{"compound": "Ag₃CuNi₂Sn₂", "space_group": "P-4m2, #115", "method": "DFT (r2SCAN)", "density of states within about 0.2 eV of the Fermi energy [states/eV per atom]": 0.416}
{"compound": "Co₄HfZrSi₄", "space_group": "Cmmm, #65", "system": "sheared by +5.4% between the [010] and [100] axes", "method": "revTPSS", "density of states within about 0.2 eV of the Fermi energy [states/eV per atom]": 0.471}
{"compound": "B2 MgAu", "system": "8 GPa", "method": "LAK", "density of states within about 0.2 eV of the Fermi energy [states/eV per atom]": 0.247, "⟨vF⟩ [10⁵ m/s]": 13.99}
{"compound": "NbMo₂GeSi₅", "space_group": "Cm, #8", "method": "revTPSS", "density of states within about 0.2 eV of the Fermi energy [states/eV per atom]": 0.310}
{"compound": "AlInB2Sb4", "space_group": "P222", "method": "WC", "density of states within about 0.2 eV of the Fermi energy [states/eV per atom]": 0.384}
{"compound": "Cd₄Se₃S", "space_group": "Pm-3m, #221", "system": "biaxial ε∥ = +2%, (001) plane", "method": "DFT (LDA)", "remark": "doubtful", "density of states within about 0.2 eV of the Fermi energy [states/eV per atom]": 0.191}
{"compound": "TaNb₂B₂", "space_group": "P4/mbm, #127", "method": "vdW-DF-C09", "density of states within about 0.2 eV of the Fermi energy [states/eV per atom]": 0.272}
{"compound": "HfCoSiGe", "space_group": "Pm, #6", "method": "DFT (r2SCAN)", "density of states within about 0.2 eV of the Fermi energy [states/eV per atom]": 0.456}
{"compound": "ScTaN₂", "space_group": "P6₃/mmc, #194", "system": "sheared by +2.25% between the [11-20] and [0001] axes", "method": "DFT (PBE)", "density of states within about 0.2 eV of the Fermi energy [states/eV per atom]": 0.016, "strain energy [meV per atom]": 3.303, "shear stress component [GPa]": 4.318}
{"compound": "InGaNBi", "space_group": "P3m1, #156", "system": "sheared by +1.12% between the [11-20] and [1-100] axes", "method": "rev-vdW-DF2", "density of states within about 0.2 eV of the Fermi energy [states/eV per atom]": 0.202, "⟨vF⟩ [10⁵ m/s]": 9.493, "strain energy [meV per atom]": 0.228, "shear stress component [GPa]": 0.272}
{"compound": "CoAg₂Cu", "space_group": "P2/m, #10", "method": "revPBE", "density of states within about 0.2 eV of the Fermi energy [states/eV per atom]": 0.866, "⟨vF⟩ [10⁵ m/s]": 3.101, "spin polarisation in the vicinity of the Fermi level [%]": -68.52, "maximum local spin moment [μB]": 1.673}
{"compound": "4H-Ag", "space_group": "P63/mmc", "system": "+2.4% biaxial strain in the (0001) plane, other dimensions held", "method": "DFT (r2SCAN)", "density of states within about 0.2 eV of the Fermi energy [states/eV per atom]": 0.265, "⟨vF⟩ [10⁵ m/s]": 14.12}
{"compound": "VCo2Ge", "space_group": "Fm-3m", "system": "on the lattice of VCo2Si", "method": "DFT (PBE)", "density of states within about 0.2 eV of the Fermi energy [states/eV per atom]": 0.947, "⟨vF⟩ [10⁵ m/s]": 1.819, "spin polarisation in the vicinity of the Fermi level [%]": 48.37, "maximum local spin moment [μB]": 1.023}
{"compound": "Ca₂TiTaO₆", "space_group": "P4/mmm, #123", "system": "using the Sr₂TiTaO₆ cell parameters", "method": "DFT (r2SCAN)", "density of states within about 0.2 eV of the Fermi energy [states/eV per atom]": 0.219}
{"compound": "Ta3Nb2C5", "space_group": "R-3m", "system": "+2% uniaxial strain along [11-20]", "method": "LDA (VWN)", "density of states within about 0.2 eV of the Fermi energy [states/eV per atom]": 0.340}
{"compound": "perovskite-type YRh3B", "space_group": "Pm-3m", "system": "+3% biaxial strain in the (110) plane", "method": "DFT (PBE)", "density of states within about 0.2 eV of the Fermi energy [states/eV per atom]": 0.760, "strain energy [meV per atom]": 24.41, "avg. in-plane stress (+ = tension) [GPa]": 8.381}
{"compound": "Sr2TiNbO6", "space_group": "I4/m", "method": "DFT (PBEsol)", "density of states within about 0.2 eV of the Fermi energy [states/eV per atom]": 0.211}
{"compound": "MnCo3", "space_group": "P4/mmm", "system": "+1% biaxial strain in the (001) plane", "method": "DFT (PBE)", "density of states within about 0.2 eV of the Fermi energy [states/eV per atom]": 1.048, "⟨vF⟩ [10⁵ m/s]": 2.103, "spin polarisation in the vicinity of the Fermi level [%]": -58.37, "maximum local spin moment [μB]": 3.154, "strain energy [meV per atom]": 1.292, "avg. in-plane stress (+ = tension) [GPa]": 1.786, "experimental value": "unstrained Co0.75Mn0.25 (alloy, Fm-3m): ordered moment 0.6 μB (for Co, average moment)"}
{"compound": "WTiO₄", "space_group": "Cmmm, #65", "method": "RPBE", "density of states within about 0.2 eV of the Fermi energy [states/eV per atom]": 0.652}
{"compound": "TaWTe₈", "space_group": "P422, #89", "method": "DFT (PBE)", "density of states within about 0.2 eV of the Fermi energy [states/eV per atom]": 0.381}
{"compound": "Sr₂CeWS₆", "space_group": "P4/mmm, #123", "method": "LDA (VWN)", "density of states within about 0.2 eV of the Fermi energy [states/eV per atom]": 0.498}
{"compound": "CaF2-type cobalt disilicide", "system": "6 GPa", "method": "DFT (LDA)", "density of states within about 0.2 eV of the Fermi energy [states/eV per atom]": 0.331, "⟨vF⟩ [10⁵ m/s]": 7.621}
{"compound": "rocksalt vanadium carbide", "space_group": "Fm-3m, #225", "method": "rSCAN", "density of states within about 0.2 eV of the Fermi energy [states/eV per atom]": 0.542, "⟨vF⟩ [10⁵ m/s]": 4.867}
{"compound": "LaCrAsS", "space_group": "P4/nmm, #129", "method": "DFT (PBE)", "density of states within about 0.2 eV of the Fermi energy [states/eV per atom]": 0.228, "maximum local spin moment [μB]": 3.050}